Simulation summary

## SnHfSi2Se8 (space group Pmmm)
SevenNet-0 (machine-learned potential) results
remark: doubtful: it relaxed to a cell whose proportions differ from the given one's by over 8%
mean atomic volume: 27 Å^3/atom

## Hf3Mo3Sn2 (space group R32)
r2SCAN results
mean atomic volume: 19 Å^3/atom

## ordered In0.375Ga0.625Sb (space group Pm), under uniaxial strain of +0.5% in the [001] direction
PET-OMAD-S (machine-learned potential) results
mean atomic volume: 31 Å^3/atom

## RhAuPb4 (space group I422)
PBE results
mean atomic volume: 25 Å^3/atom

## rock-salt PbTe (space group Fm-3m)
RPBE results
mean atomic volume: 37 Å^3/atom
experiment: volume = 33.60 Å³/atom (diffraction)

## Hf2NbTiO8 (space group P-42m), under uniaxial strain of -1.6% in the [001] direction
MACE-MPA-0 (machine-learned potential) results
mean atomic volume: 11 Å^3/atom

## A15 Mo3Os (space group Pm-3n)
r2SCAN results
mean atomic volume: 15 Å^3/atom
experiment: volume = 15.33 Å³/atom (diffraction)

## AgCu (space group P4/mmm), under uniaxial strain of +1.5% in the [001] direction
EAM (force field) results
mean atomic volume: 15 Å^3/atom

## MnSnTa2O8 (space group C2/m), alternating spin-up and spin-down (001) planes
PBEsol results
mean atomic volume: 14 Å^3/atom

## simple cubic Ge
PBE results
mean atomic volume: 20 Å^3/atom
experiment: Ge (Fd-3m): volume = 22.64 Å³/atom (298 K, diffraction)

## Hg4Cr2As3I3 (space group Pm), spins ferromagnetic
LDA results
mean atomic volume: 29 Å^3/atom

## HfSnS2Se2 (space group P2/m), (100) plane strained biaxially by +3%
LDA results
mean atomic volume: 24 Å^3/atom

## TaNbO5 (space group Pm)
r2SCAN results
mean atomic volume: 14 Å^3/atom

## Ti6AgAu (space group P4/mmm), P4/mmm ordering, 67% unlike pairs
r2SCAN results
mean atomic volume: 17 Å^3/atom

## zinc-blende Si0.5Ge0.5
GFN1-xTB (tight binding) results
mean atomic volume: 23 Å^3/atom

## NaLiNb2O4 (space group P-3m1)
PBE results
mean atomic volume: 10 Å^3/atom